Computed values

Q: What does hybrid DFT (HSE06) give for PtAgRu6 in P4/mmm (on the lattice of PtAgCu6)?
A: The calculated band gap is 0.0 eV.

Q: What does PET-OMat-S (machine-learned potential) give for monoclinic Sr2CaMgCu4As4 in C2/m?
A: The B_0 is 62 GPa.

Task: estimate the hybrid DFT (HSE06) result for orthorhombic Cu2ZnSnS2Se2 in Fmm2.
Answer: calculated band gap 0.9 eV

Task: estimate the DFT-PBEsol result for tetragonal Sn2SeO5 in P-421c.
Answer: heat of formation -1.0 eV per atom

Task: estimate the PET-OMAD-S+D3(BJ) (machine-learned potential) result for trigonal AlPSiS in P3m1.
Answer: elastic stiffness c44 20.58 GPa and Poisson's ratio (Voigt–Reuss–Hill average) 0.233

Task: estimate the DFT (r2SCAN) result for cubic Ta3Ni in Pm-3n (cell parameters taken from Ta3Ru).
Answer: average nearest-neighbor distance ⟨d_NN⟩ 2.646 Å and average distance from the Ni site to its 12 nearest neighbors 2.874 Å

Q: What does DFT (r2SCAN) give for Fe3CoPdMn in P3m1 (at 10 GPa)?
A: The magnetic moment is 2.3 μB per atom.

Task: estimate the DFT (r2SCAN) result for Ti3TaNb2GeSi2 in Imm2.
Answer: density ρ 7.375 g/cc, average nearest-neighbor distance ⟨d_NN⟩ 2.589 Å, unit-cell edge length a 7.104 Å, lattice constant b 11.86 Å and c 6.834 Å

Task: estimate the MS-B86bl result for cubic Ru5Ni3 in Im-3m.
Answer: electronic density of states near the Fermi level (within about 0.2 eV) 1.161 states/eV per atom, spin polarisation in the vicinity of the Fermi level 23.62 % and largest local magnetic moment (spin contribution) 1.052 μ_B

Q: What does PET-OMAD-S (machine-learned potential) give for trigonal In4Al2P3As3 in P3m1?
A: The mean atomic volume is 25 Å3/atom.

Task: estimate the PET-OMat-S (machine-learned potential) result for Mg2BeCd3Te6 in P3m1.
Answer: modulus of rigidity (Hill average) 13.32 GPa, VRH Young's modulus 35.63 GPa, elastic stiffness c11 54.42 GPa, elastic stiffness c12 27.44 GPa, elastic stiffness c13 24.60 GPa and elastic stiffness c33 67.77 GPa

Task: estimate the LAK result for Sn2Sb2Te5 in P-3m1 (remark: doubtful: the gap is so narrow that the bands may be inverted).
Answer: electron effective mass m* 0.09 m₀

Q: What does LDA+SOC give for hexagonal TiAuAl in P63/mmc (-0.75% biaxial strain parallel to (10-10))?
A: The electronic density of states near the Fermi level (within about 0.2 eV) is 0.921 states/eV per atom.

Task: estimate the PET-MAD-S 1.6 (machine-learned potential) result for monoclinic Li2Ge2Se3 in C2/m.
Answer: modulus of rigidity (Hill average) 17.68 GPa, VRH Young's modulus 42.86 GPa, Poisson's ratio (Voigt–Reuss–Hill average) 0.212, aggregate compressional wave velocity V_P 3.476 km s⁻¹, transverse sound velocity v_t of the polycrystalline aggregate 2.102 km s⁻¹ and Debye temperature (elastic) 241.6 K

Task: estimate the DFT (r2SCAN) result for cubic Sr3CaSe4 in Pm-3m.
Answer: mean atomic volume 30 Å3/atom

Task: estimate the rev-vdW-DF2 result for eriochalcite (H4CuO2Cl2) (at a pressure of 2.5 GPa).
Answer: mean atomic volume 11 Å3/atom
In experiments on H4CuO2Cl2 (Pmna) at ambient pressure, the volume is 12.30 Å³/atom (100 K, diffraction).

Q: What does HSE12s give for monoclinic NiPtBi3 in P21/m?
A: The calculated band gap is 0.0 eV.

Q: What does SCAN give for hexagonal W2MoSe6 in P-6m2 (+0.75% biaxial strain parallel to (0001))?
A: The calculated band gap is 1.2 eV.

Q: What does DFT-PBEsol give for orthorhombic BeHgMgS3 in Imm2?
A: The heat of formation is -0.8 eV per atom.

Q: What does vdW-DF-cx give for orthorhombic Hf3GaN2 in Immm?
A: The mean atomic volume is 14 Å3/atom.

Task: estimate the DFT-PBEsol result for orthorhombic PbZnSe2 in Pmc21.
Answer: orientationally averaged effective hole mass (harmonic average) 0.519 m₀ and median of the optical transition energies 3.968 eV

Task: estimate the BEEF-vdW result for Pt2PdSe6 in P-31m.
Answer: mean atomic volume 22 Å3/atom

Task: estimate the BEEF-vdW result for tetragonal Sc3Cd2In in P4/mmm.
Answer: B_0 64 GPa

Q: What does SevenNet-l3i5 (machine-learned potential) give for cubic Mg6TiS8 in Fm-3m (remark: without LO-TO splitting)?
A: The highest-frequency Γ mode without LO–TO splitting is 312 1/cm.